DFT results

Within DFT-HSE06, AuNi2 (Fd-3m) is found to have an average volume per atom of 12.7 Å3/atom.
Within HISS, Mg3Cd2S2Te3 (R3m) is found to have an average volume per atom of 29.7 Å3/atom.
AlRuNb (Cmcm) was studied in DFT-r2SCAN, where its average volume per atom equals 15.8 Å3/atom.
HgZnPt2Hf2 (C2/m) was studied in r²SCAN+SOC, where its average volume per atom equals 17.8 Å3/atom.
WLi3O3F3 (R3) was studied in DFT-PBEsol, where its average volume per atom equals 10.3 Å3/atom.
Within r²SCAN+SOC, Al2Ti3Zr3Si (P-62m) is found to have an average volume per atom of 18.7 Å3/atom.
BaVBiO6 (P312) was studied in AM05, where its average volume per atom equals 16.0 Å3/atom.
BaGeO3 (R-3) (+0.5% biaxial strain in the (11-20) plane) was studied in rigid-ion Morse (force field), where its average volume per atom equals 14.1 Å3/atom.
Ga2PSb (P3m1) was studied in DFT-r2SCAN, where its average volume per atom equals 24.4 Å3/atom.
Within PET-OMat-S+D3(BJ) (machine-learned potential), AlTe (R-3m) is found to have an average volume per atom of 30.5 Å3/atom.
Within optB88-vdW, WRh3Al4 (Pmmm) is found to have an average volume per atom of 14.2 Å3/atom.
Within GAM, Au6BSn2 (Fm-3m) is found to have an average volume per atom of 19.3 Å3/atom.
Experimentally, Ga2MnSe4 (I-4) has a volume of 24.76 Å³/atom (diffraction). Within DFT (LDA), Ga2MnSe4 (I-4) is found to have an average volume per atom of 23.4 Å3/atom.
Within BLYP, BaClBr (P4/nmm) is found to have an average volume per atom of 38.8 Å3/atom.
Within HISS, NiCoPd2Ca2P4 (C222) is found to have an average volume per atom of 15.6 Å3/atom.
AgCu3YMg (R3m) was studied in DFT-PBEsol, where its average volume per atom equals 16.2 Å3/atom.